{"formula": "C10H8N2S2", "sg": "P21/c", "case": "at 0.5 GPa", "xc": "LC-ωPBE", "calculated smallest direct gap [eV]": 8.783}
{"formula": "MgZnGeO₄", "sg": "Cm", "case": "with the lattice vectors of MgZnHfO₄", "xc": "WC", "remark": "doubtful: a control may not isolate what it is meant to, or may not be quite as described", "calculated smallest direct gap [eV]": 1.145}
{"formula": "xenon (Xe)", "sg": "Fm3̄m", "xc": "r2SCAN+D3(BJ)", "calculated smallest direct gap [eV]": 6.935, "experiment": "Xe (solid, Fm-3m): band gap = 9.28 eV (exciton absorption spectrum)"}
{"formula": "CS₁₄", "sg": "R3̄m", "xc": "r2SCAN0", "calculated smallest direct gap [eV]": 4.459}
{"formula": "cadmium bromide (CdBr₂)", "case": "two-dimensional (2D) nanosheet", "xc": "WC", "calculated smallest direct gap [eV]": 3.230}
{"formula": "C₂H₆N₁₀S₂", "sg": "P1̄", "xc": "HLE16", "calculated smallest direct gap [eV]": 2.570}
{"formula": "hexagonal chromium disilicide", "case": "uniaxial strain ∥ [0001]: -1%", "xc": "rSCAN", "calculated smallest direct gap [eV]": 0.695, "experiment": "unstrained CrSi2 (P6222): smallest direct gap = 0.67 eV (optical absorption)"}
{"formula": "C₃I₃Sb₃", "sg": "R3̄c", "case": "pressurized to 3 GPa", "xc": "optB86b-vdW", "calculated smallest direct gap [eV]": 0.929}
{"formula": "BaCa3S4", "sg": "Cmmm", "case": "on the lattice of SrCa3S4", "xc": "DD-PBE0", "calculated smallest direct gap [eV]": 3.358}
{"formula": "ordered Ge₀.₅Si₀.₅O₂", "sg": "I4₁md", "case": "(001) plane strained biaxially by +3%, remaining dimensions unchanged", "xc": "DFT (PBEsol)", "calculated smallest direct gap [eV]": 2.452}
{"formula": "Bi₂SO₅", "sg": "P1", "case": "pressurized to 5 GPa", "xc": "rMS-RPBEl", "calculated smallest direct gap [eV]": 3.232}
{"formula": "Ga4TiO8", "sg": "C2/m", "xc": "r2SCAN meta-GGA", "calculated smallest direct gap [eV]": 2.993}
{"formula": "Ag3HfF7", "sg": "Cm", "case": "-2.4% uniaxial strain along [100]", "xc": "DFT (PBEsol)", "calculated smallest direct gap [eV]": 1.364}
{"formula": "scandium iodide (ScI₃)", "sg": "P6₃/m", "case": "relaxed from P63", "xc": "HSE06+D3", "calculated smallest direct gap [eV]": 2.747, "energy relative to the P63/m structure [meV/atom]": 0.00}
{"formula": "krypton (Kr)", "sg": "R3̄m", "xc": "r2SCAN+D4", "calculated smallest direct gap [eV]": 8.069, "experiment": "Kr (solid, Fm-3m): band gap = 11.6 eV (single crystal)"}
{"formula": "BaNaAlF₆", "sg": "P312", "case": "pressurized to 1.5 GPa", "xc": "GW (G0W0 from HSE06)", "calculated smallest direct gap [eV]": 11.39}
{"formula": "ordered In₀.₂₅Ga₀.₇₅N", "sg": "Pmm2", "xc": "HSE06 hybrid DFT", "calculated smallest direct gap [eV]": 2.035, "experiment": "In0.25Ga0.75N (alloy, P63mc): band gap = 2.55 eV (film, 105 nm, 295 K, optical transmission)"}
{"formula": "As₂SeTe₂", "sg": "R3̄m", "case": "with the lattice vectors of Sc₂SeTe₂", "xc": "HSE06 hybrid DFT", "calculated smallest direct gap [eV]": 0.902}
{"formula": "PbHg₃S₄", "sg": "P4̄3m", "xc": "DFT-LDA", "calculated smallest direct gap [eV]": 1.220}
{"formula": "C₁₀H₆Cl₂N₂O₄", "sg": "P1̄", "case": "(001) plane strained biaxially by +2%, remaining dimensions unchanged", "xc": "DFT-LDA", "calculated smallest direct gap [eV]": 1.358}
{"formula": "C₆H₃I₂NSe₃", "sg": "P1̄", "xc": "N12-SX", "calculated smallest direct gap [eV]": 1.002, "hole mass (harmonic mean over directions) [m_e]": 1.931}
{"formula": "ordered HfS₀.₅Se₁.₅", "sg": "P3m1", "case": "(0001) plane strained biaxially by -3%", "xc": "HSE06 hybrid DFT", "calculated smallest direct gap [eV]": 1.865, "experiment": "unstrained HfS0.5Se1.5 (alloy, P-3m1): band gap = 1.35 eV (300 K, optical absorption edge)"}
{"formula": "Hg₂Cd₄S₃Se₃", "sg": "P3m1", "case": "(0001) plane strained biaxially by -0.8%", "xc": "MVS", "calculated smallest direct gap [eV]": 1.273}
{"formula": "C₆H₂Cl₂O₄", "sg": "P2₁/c", "xc": "HSE06+D3(BJ)", "calculated smallest direct gap [eV]": 1.866}